Formula, Space group, Theory, Remark, Computed band gap [eV], experiment
Be9Te6Se2Br2, Cmm2, r2SCAN+rVV10, -, 2.50, -
antifluorite Ca₂Ge, -, r²SCAN, -, 0.82, -
monoclinic V₂Ca₂O₇, C2/m, HSE06, -, 4.78, "V2Ca2O7 (P-1): band gap 2.67 eV (powder, UV-visible absorption edge)"
rhombohedral ScTmS₃, R3̄, HSE06, 4f levels left out, 2.90, -
orthorhombic InOBr, Pmmn, r2SCAN+rVV10, -, 2.69, -
rhombohedral BiYBa₂O₆, R3̄, DD-r2SCANH with spin-orbit coupling, -, 4.74, -
Ir3Ge7-type Mo₃Sb₇, -, r²SCAN, -, 0.00, -
orthorhombic VKTeO₆, Ima2, r2SCAN+U, -, 2.39, -